First-principles data

Task: estimate the r2SCAN meta-GGA result for Ir3Pb2Se2 (#166).
Answer: mass per unit volume 13.21 g/cm^3, unit-cell parameter a 5.813 angstrom and ⟨d⟩ from the Ir site to its 2 NNs 2.442 angstrom

Q: What does DFT (PBE) give for magnesiocoulsonite (MgV2O4) (remark: not the ground state)?
A: The mass per unit volume is 4.185 g/cm^3, the average distance from each atom to its closest neighbor is 1.988 angstrom, the unit-cell parameter a is 8.451 angstrom and the shortest V nearest-neighbor distance is 2.036 angstrom.
As measured, it has a density of 4.31 g/cm³ (magnesiocoulsonite, spinel, natural mineral) and a = 8.39 Å (spinel structure).

Q: What does DFT (PBEsol) give for BaZnCd2O4 (#123)?
A: The mass per unit volume is 6.745 g/cm^3, the average distance from each atom to its closest neighbor is 2.286 angstrom, the unit-cell parameter a is 4.291 angstrom, the length of lattice vector c is 6.573 angstrom and the ⟨d⟩ from the Zn site to its 8 NNs is 2.595 angstrom.

Q: What does DFT (PBEsol) give for SrZrPd2Bi2 (#160)?
A: The mass per unit volume is 9.018 g/cm^3, the average distance from each atom to its closest neighbor is 2.761 angstrom, the unit-cell parameter a is 4.647 angstrom, the length of lattice vector c is 23.91 angstrom and the mean distance between the Bi site and its first-shell neighbors is 2.813 angstrom.

Q: What does PBE+D3(BJ) give for TaMoS2Se2 (#156)?
A: The mass per unit volume is 7.159 g/cm^3, the average distance from each atom to its closest neighbor is 2.476 angstrom, the unit-cell parameter a is 3.290 angstrom, the length of lattice vector c is 12.35 angstrom and the ⟨d⟩ from the Ta site to its 6 NNs is 2.516 angstrom.

Q: What does DFT (PBEsol) give for InGaBSb3 (#156)?
A: The mass per unit volume is 5.805 g/cm^3, the average distance from each atom to its closest neighbor is 2.500 angstrom, the unit-cell parameter a is 4.186 angstrom, the length of lattice vector c is 10.57 angstrom and the mean distance between the Sb site and its first-shell neighbors is 2.573 angstrom.

Q: What does DFT (PBE) give for sodium bromide (#221)?
A: The mass per unit volume is 3.292 g/cm^3, the average distance from each atom to its closest neighbor is 3.230 angstrom, the unit-cell parameter a is 3.730 angstrom and the ⟨d⟩ from the Br site to its 8 NNs is 3.230 angstrom.
Measurements on NaBr (NaCl structure, Fm-3m) find a density of 3.2 g/cm³.

Q: What does DFT (PBEsol) give for W2GeSiO8 (#156)?
A: The mass per unit volume is 3.783 g/cm^3, the average distance from each atom to its closest neighbor is 1.732 angstrom, the unit-cell parameter a is 5.460 angstrom, the length of lattice vector c is 10.14 angstrom and the ⟨d⟩ from the W site to its 4 NNs is 1.857 angstrom.

Task: estimate the r2SCAN meta-GGA result for Si3Sb4 (#227).
Answer: mass per unit volume 5.178 g/cm^3, average distance from each atom to its closest neighbor 2.651 angstrom, unit-cell parameter a 11.36 angstrom and ⟨d⟩ from the Sb site to its 4 NNs 2.719 angstrom

Task: estimate the DFT (PBEsol) result for Zr2NC (R-3m).
Answer: mass per unit volume 7.051 g/cm^3, average distance from each atom to its closest neighbor 2.304 angstrom, unit-cell parameter a 3.261 angstrom, length of lattice vector c 15.99 angstrom and ⟨d⟩ from the C site to its 6 NNs 2.301 angstrom

Q: What does r2SCAN meta-GGA give for W3Mo5N8 (#25) (Pmm2 ordered phase, 56% dissimilar pairs)?
A: The mass per unit volume is 11.84 g/cm^3, the average distance from each atom to its closest neighbor is 2.153 angstrom, the unit-cell parameter a is 2.838 angstrom, the b lattice parameter is 11.47 angstrom and the length of lattice vector c is 4.929 angstrom.

Q: What does r2SCAN meta-GGA give for Cs2PbSnBr6 (#123) (P4/mmm ordered phase, 67% dissimilar pairs)?
A: The mass per unit volume is 4.358 g/cm^3 and the average distance from each atom to its closest neighbor is 3.171 angstrom.

Task: estimate the DFT (PBEsol) result for zirconium(IV) sulfide (#141).
Answer: mass per unit volume 3.742 g/cm^3, average distance from each atom to its closest neighbor 2.528 angstrom, unit-cell parameter a 5.047 angstrom, length of lattice vector c 10.82 angstrom and shortest Zr nearest-neighbor distance 2.528 angstrom
Experiment gives ZrS2 (phase not stated) a density of 3.87 g/cm³ (hexagonal).

Task: estimate the r2SCAN meta-GGA result for Tl3Cu5O4 (C2).
Answer: mass per unit volume 7.609 g/cm^3, average distance from each atom to its closest neighbor 2.007 angstrom, unit-cell parameter a 6.159 angstrom, b lattice parameter 7.931 angstrom, length of lattice vector c 9.010 angstrom and β (conventional cell) 99.39 degrees

Q: What does DFT-LDA give for CaTaNb2O6 (#38)?
A: The mass per unit volume is 6.897 g/cm^3, the average distance from each atom to its closest neighbor is 2.009 angstrom, the unit-cell parameter a is 2.873 angstrom, the b lattice parameter is 11.58 angstrom, the length of lattice vector c is 7.277 angstrom and the ⟨d⟩ from the Ca site to its 10 NNs is 2.599 angstrom.

Q: What does DFT (PBE) give for Ba2PbTiO6 (P4/mmm)?
A: The mass per unit volume is 7.025 g/cm^3, the average distance from each atom to its closest neighbor is 2.207 angstrom, the unit-cell parameter a is 4.206 angstrom, the length of lattice vector c is 8.362 angstrom and the ⟨d⟩ from the Ti site to its 6 NNs is 2.045 angstrom.

Task: estimate the DFT (PBEsol) result for Co4TaZrSi4 (#12).
Answer: mass per unit volume 8.071 g/cm^3, average distance from each atom to its closest neighbor 2.319 angstrom, unit-cell parameter a 10.27 angstrom, b lattice parameter 3.645 angstrom, length of lattice vector c 7.293 angstrom and β (conventional cell) 110.8 degrees

Task: estimate the DFT (PBE) result for Zr7Nb2 (#187).
Answer: mass per unit volume 6.942 g/cm^3, average distance from each atom to its closest neighbor 2.929 angstrom, unit-cell parameter a 4.984 angstrom, length of lattice vector c 9.168 angstrom and mean distance between the Zr site and its first-shell neighbors 3.174 angstrom

Task: estimate the DFT (PBE) result for yttrium orthoaluminate (#9).
Answer: mass per unit volume 3.607 g/cm^3, average distance from each atom to its closest neighbor 1.840 angstrom, unit-cell parameter a 9.990 angstrom, b lattice parameter 5.694 angstrom, length of lattice vector c 5.598 angstrom and β (conventional cell) 108.6 degrees
In experiments on YAlO3 (perovskite, Pnma), the density is 5.35 g/cm³ (from unit-cell volume).

Task: estimate the DFT (PBEsol) result for La2RuScO6 (#87).
Answer: mass per unit volume 6.933 g/cm^3, average distance from each atom to its closest neighbor 2.105 angstrom, unit-cell parameter a 5.557 angstrom, length of lattice vector c 8.064 angstrom and ⟨d⟩ from the Sc site to its 6 NNs 2.045 angstrom

Task: estimate the DFT (PBEsol) result for Pt3Ni3P2 (#115).
Answer: mass per unit volume 13.50 g/cm^3, average distance from each atom to its closest neighbor 2.462 angstrom, unit-cell parameter a 3.605 angstrom, length of lattice vector c 7.791 angstrom and ⟨d⟩ from the P site to its 12 NNs 2.624 angstrom

Q: What does DFT (PBEsol) give for rock-salt rubidium hydride (#225) (biaxially strained by -1% in the (001) plane)?
A: The mass per unit volume is 2.835 g/cm^3, the average distance from each atom to its closest neighbor is 2.924 angstrom, the shortest bond length from Rb to its first coordination sphere is 2.924 angstrom, the maximum distance from Rb to its first-shell neighbors is 2.962 angstrom and the (001) out-of-plane strain is 0.312 %.
Experiment gives unstrained RbH (Fm-3m) a density of 2.59 g/cm³ (298 K).

Task: estimate the r2SCAN meta-GGA result for NbZn2 (#227).
Answer: mass per unit volume 8.409 g/cm^3, average distance from each atom to its closest neighbor 2.643 angstrom, unit-cell parameter a 7.070 angstrom and ⟨d⟩ from the Nb site to its 16 NNs 2.964 angstrom

Task: estimate the DFT (PBE) result for bcc iron (#229).
Answer: mass per unit volume 8.075 g/cm^3, average distance from each atom to its closest neighbor 2.462 angstrom, unit-cell parameter a 2.843 angstrom and ⟨d⟩ from the Fe site to its 8 NNs 2.462 angstrom
In experiments on Fe (Im-3m), the density is 7.86 g/cm³ (pure) and a = 2.866 Å (bcc, powder XRD).

Task: estimate the rev-vdW-DF2 result for Pt3SSe5 (P3m1).
Answer: mass per unit volume 9.318 g/cm^3, average distance from each atom to its closest neighbor 2.516 angstrom, unit-cell parameter a 3.755 angstrom, length of lattice vector c 14.78 angstrom and ⟨d⟩ from the Pt site to its 6 NNs 2.519 angstrom

Q: What does DFT (PBE) give for RuIr (Pm-3m)?
A: The mass per unit volume is 16.43 g/cm^3, the average distance from each atom to its closest neighbor is 2.680 angstrom, the unit-cell parameter a is 3.095 angstrom and the ⟨d⟩ from the Ir site to its 8 NNs is 2.680 angstrom.

Task: estimate the DFT (PBE) result for In7CCl12 (#148).
Answer: mass per unit volume 3.760 g/cm^3, average distance from each atom to its closest neighbor 2.602 angstrom, unit-cell parameter a 13.88 angstrom, length of lattice vector c 9.860 angstrom and ⟨d⟩ from the In site to its 6 NNs 2.752 angstrom

Task: estimate the r2SCAN meta-GGA result for RuIr3Ni2Si3 (#156).
Answer: mass per unit volume 11.40 g/cm^3, average distance from each atom to its closest neighbor 2.357 angstrom, unit-cell parameter a 3.851 angstrom, length of lattice vector c 9.975 angstrom and ⟨d⟩ from the Ru site to its 8 NNs 2.527 angstrom

Q: What does r2SCAN meta-GGA give for BaSrNb2O6 (#123)?
A: The mass per unit volume is 6.247 g/cm^3, the average distance from each atom to its closest neighbor is 2.193 angstrom, the unit-cell parameter a is 4.069 angstrom, the length of lattice vector c is 8.135 angstrom and the ⟨d⟩ from the Nb site to its 6 NNs is 2.034 angstrom.

Task: estimate the DFT (PBEsol) result for Ti2Rh5Cu2Al5 (#99).
Answer: mass per unit volume 7.706 g/cm^3, average distance from each atom to its closest neighbor 2.572 angstrom, unit-cell parameter a 2.944 angstrom, length of lattice vector c 21.69 angstrom and ⟨d⟩ from the Cu site to its 8 NNs 2.585 angstrom

Task: estimate the DFT (PBE) result for BiTaSe4 (I41/amd).
Answer: mass per unit volume 3.173 g/cm^3, average distance from each atom to its closest neighbor 2.488 angstrom, unit-cell parameter a 14.43 angstrom, length of lattice vector c 7.098 angstrom and shortest Bi nearest-neighbor distance 2.825 angstrom

Task: estimate the rVV10 result for SnZnS2 (P-6m2).
Answer: mass per unit volume 3.683 g/cm^3, average distance from each atom to its closest neighbor 2.455 angstrom, unit-cell parameter a 3.877 angstrom, length of lattice vector c 17.19 angstrom and ⟨d⟩ from the Sn site to its 3 NNs 2.655 angstrom